First-principles data

Within DFT (PBE), InGaSbAs [No. 160] is found to have a ΔH_f of -0.12 eV per atom.
Al5C3N [P63/mmc] (-1% uniaxial strain along [0001]) was studied in DFT (PBEsol), where its ⟨ε_⊥⟩ equals 0.171 %.
Within DFT (PBE), Ti6AlSiC4 [No. 187] (remark: doubtful: it includes the strain energy of another functional's geometry) is found to have a ΔH_f of -0.83 eV per atom.
Within PET-OMat-S (machine-learned potential), ordered AlP0.5As0.5 [No. 156] is found to have a G_VRH of 42.46 GPa, a Young's modulus E in the Hill approximation of 107.0 GPa, an elastic stiffness constant C11 of 136.4 GPa, an elastic stiffness constant C12 of 51.67 GPa, an elastic stiffness constant C13 of 34.31 GPa and an elastic stiffness constant C33 of 153.5 GPa.
Within DFT (PBE), YGaN2 [R-3m] is found to have a calculated lowest direct bandgap of 1.673 eV.
NaAg3Al [No. 191] was studied in DFT (PBE), where its density of states N(E) averaged over approximately E_F ± 0.2 eV equals 0.270 states/eV per atom.
Within DFT (PBEsol), PtNiGeSi [Pmc21] (+2.25% shear strain between [001] and [100]) is found to have an avg. NN distance r_NN of 2.336 Å, a smallest first-neighbour distance of platinum of 2.357 Å and a longest Pt–X distance (X = first-shell neighbor) of 2.853 Å.
Within PBE+D3, ordered InP0.5As0.5 [No. 115] is found to have a relative energy vs. the Cm polymorph of 1.56 meV atom⁻¹.
ordered TiSi0.625Ge0.375 [No. 10] ((001) biaxial strain, ε_∥ = +4.5%, ε_⊥ = 0) was studied in PET-MAD-S 1.6 (machine-learned potential), where its energy relative to the unstrained structure equals 44.58 meV atom⁻¹ and its mean biaxial stress (tension positive) equals 9.359 GPa.
Within DFT (PBE), FeTe [No. 63] is found to have a total magnetic moment per atom of 0.00 μ_B/atom.
open-framework Si (Si24) [No. 63] (P = 6 GPa) was studied in DFT (PBE), where its directionally averaged hole effective mass (harmonic mean) equals 0.301 m0. Experiment gives Si (Fd-3m) at ambient pressure a hole mass of 0.56 m_e (single value).
A sheet of WMo2S6 (biaxially strained in plane by +3.6%) was studied in GFN1-xTB (tight binding), where its directionally averaged hole effective mass (harmonic mean) equals 0.997 m0, its energy relative to the unstrained structure equals 27.20 meV atom⁻¹ and its average in-plane stress σ_2D (+ tensile, − compressive) equals 3.711 N/m.
Ca3In [No. 225] (-0.75% biaxial strain parallel to (111)) was studied in DFT (PBEsol), where its length of lattice vector a equals 7.896 Å, its density equals 3.172 g/cc, its avg. NN distance r_NN equals 3.410 Å, its smallest first-neighbour distance of indium equals 3.408 Å, its longest In–X distance (X = first-shell neighbor) equals 3.451 Å and its strain perpendicular to the (111) plane equals 0.236 %. Experimentally, unstrained Ca3In (Fe3Al type (D0_3), Fm-3m) has a = 7.86 Å.
ordered CdS0.5Te0.5 [No. 160] (P = 1 GPa) was studied in DFT (PBEsol) (remark: doubtful: the gap is so narrow that the bands may be crossed or inverted), where its calculated lowest direct bandgap equals 0.027 eV.
Within DFT (PBEsol), Fe5Pt3Ni4 [Pm] is found to have a total magnetic moment per atom of 1.42 μ_B/atom.
gray antimony (Sb) (-1% biaxial strain parallel to (0001)) was studied in DFT (PBEsol) (remark: without LO-TO splitting), where its maximum zone-center phonon frequency (no LO-TO splitting) equals 139 1/cm. When unstrained Sb (rhombohedral beta-antimony, R-3m) is measured, the highest zone-centre phonon is 150.1 cm⁻¹ (Raman microscopy).
2H-SnS2 [No. 164] was studied in GW (G₀W₀@PBEsol), where its calculated bandgap equals 1.95 eV. Experimentally, it has a band gap of 2.22 eV (single crystal, n-type, grown by chlorine vapor transport).
Within r2SCAN meta-GGA, Li12Mn4SO11 [No. 38] (+3% biaxial strain parallel to (010)) (remark: not the ground state) is found to have a largest local magnetic moment (spin contribution) of 3.079 μB.
Within DFT (PBE), cubic perovskite BaSnO3 (uniaxially strained by -1.5% along [001]) is found to have an electron effective mass m* of 0.13 m0. In the lab, BaSnO3 (cubic perovskite, Pm-3m) shows an electron mass of 0.19 m_e (film, 1.6e+19 carriers per cm³, n-type, at or below this carrier density).
Within DFT (PBEsol), Sr2TiRuO6 [P4/mmm] (+1.6% biaxial strain in the (001) plane) is found to have an atomic volume of 12.1 A^3/atom.
Ru2Co3Au3 [P4mm] was studied in RPBE, where its calculated bandgap equals 0.00 eV.
PtCoNi2Si2 [P3m1] was studied in PET-OMat-S (machine-learned potential), where its lowest optical phonon frequency at Γ (imaginary shown as negative) equals 112.4 1/cm.
LiAg7 [No. 225] was studied in GFN1-xTB (tight binding), where its lowest optical phonon frequency at Γ (imaginary shown as negative) equals 59.75 1/cm.
ordered Mg0.5Zn0.5O [No. 166] (-1.6% biaxial strain parallel to (0001)) was studied in PET-OMAD-S (machine-learned potential), where its atomic volume equals 9.3 A^3/atom.
ZrSi2O6 [C2] was studied in DFT (PBE), where its directionally averaged hole effective mass (harmonic mean) equals 4.273 m0.
Within DFT (PBEsol), ZnGa2S4 [No. 82] (in the ZnGa2Se4 lattice) is found to have a low-frequency dielectric constant of 10.0.
ordered W0.25Mo0.75Se2 [No. 44] (+1.6% biaxial strain parallel to (010)) was studied in PBE+D3(BJ), where its directionally averaged hole effective mass (harmonic mean) equals 0.813 m0, its energy relative to the unstrained structure equals 6.571 meV atom⁻¹ and its mean biaxial stress (tension positive) equals 3.372 GPa.
FeMo2 [P-3m1] (P-3m1 order with 50% unlike pairs) was studied in EAM (force field), where its atomic volume equals 14.4 A^3/atom.
NbW3S5Se3 [No. 6] was studied in PBE+D3(BJ), where its atomic volume equals 18.6 A^3/atom.
Within PW91, B2 CoFe [No. 221] is found to have a density of states N(E) averaged over approximately E_F ± 0.2 eV of 0.755 states/eV per atom, a mean Fermi velocity ⟨v_F⟩ of 3.767 10⁵ m/s, a spin polarisation near the Fermi level of -59.16 % and a largest local magnetic moment (spin contribution) of 2.741 μB. In experiments on it, the ordered moment is 2.8 μB (for Fe, ordered alloy, approximate, neutron diffraction and magnetization).
ordered Sn0.25Ge0.75O [No. 6] was studied in DFT-LDA, where its calculated lowest direct bandgap equals 1.562 eV.
PrNi2Sb2 [I4/mmm] was studied in r2SCAN meta-GGA (remark: not the ground state; doubtful: it includes the strain energy of another functional's geometry), where its ΔH_f equals -0.68 eV per atom.